Computed values

| Crystal | Symmetry | experiment | Functional | Remark | Calculated energy gap [eV] |
|---|---|---|---|---|---|
| CuBe₂AlSe₄ | I-4, No. 82 | - | DFT-HSE06 | - | 3.0 |
| VO2 | C2/c | VO2 (P21/c): band gap = 0.7 eV (300 K) | r2SCAN+U | - | 0.7 |
| Be₃BN₃ | R3m, No. 160 | - | DFT-r2SCAN | - | 5.2 |
| KH₄B₅C₂O₈ | Pma2, No. 28 | - | DFT-HSE06 | - | 4.0 |
| AcO(NO₃) | P-62c, No. 190 | - | DFT-HSE06 | - | 2.7 |
| NaAlTe2 | I4/mcm | - | DFT-r2SCAN | - | 1.8 |
| K₂BeSiS₄ | Fddd, No. 70 | - | DFT-HSE06 | - | 4.4 |
| BaRuP2O7 | P21/c | - | DFT-HSE06 | - | 3.7 |
| Ti₄Sb₂S₁₁ | P3, No. 143 | - | DFT-HSE06 | - | 0.2 |
| Cs5Y6CuSe12 | P-62m | - | DFT-HSE06 | - | 0.3 |
| CeUSb₂ | Fd-3m, No. 227 | - | DFT-r2SCAN | - | 0.0 |
| EuB2O4 | R-3 | - | DFT-HSE06 | - | 2.3 |
| Np2Te3 | Pnma | - | DFT-HSE06 | - | 0.0 |
| Rb9Mg3H14F | I4/mcm | - | DFT-HSE06 | - | 4.1 |
| As₂Te₂Se | R-3m, No. 166 | As2Te2Se (amorphous): optical gap = 1.2 eV (absorption gap extrapolated to 0 K) | optB86b-vdW | - | 0.3 |
| stannous tungstate | I4₁/amd, No. 141 | SnWO4 (β (cubic), P213): band gap = 2.7 eV (direct, approximate) | DFT-HSE06 | - | 3.5 |
| CsIn₂SbSe₂ | P-4m2, No. 115 | - | G0W0 with spin-orbit coupling | - | 1.0 |
| Al₂Te₂S | Cc, No. 9 | - | DFT-HSE06 | - | 3.1 |
| α-copper(II) orthovanadate | P-1, No. 2 | band gap = 2.18 eV (powder, diffuse reflectance) | r2SCAN+U+rVV10 | - | 1.8 |
| Ni₂Cu₂Zn₃Ge | P4/mmm, No. 123 | - | r2SCAN+rVV10 | - | 0.0 |
| Fe₃Al₄ | C2/m, No. 12 | - | DFT-r2SCAN | - | 0.0 |
| Li₈PbCd₄Sn₃Te₁₆ | P-4m2, No. 115 | - | DFT-HSE06 | - | 1.0 |
| Ba₂₆TmO₂₆N | I4mm, No. 107 | - | r2SCAN0 | 4f levels left out | 3.0 |
| RbNaLiTlF6 | P21 | - | DFT-HSE06 | - | 5.1 |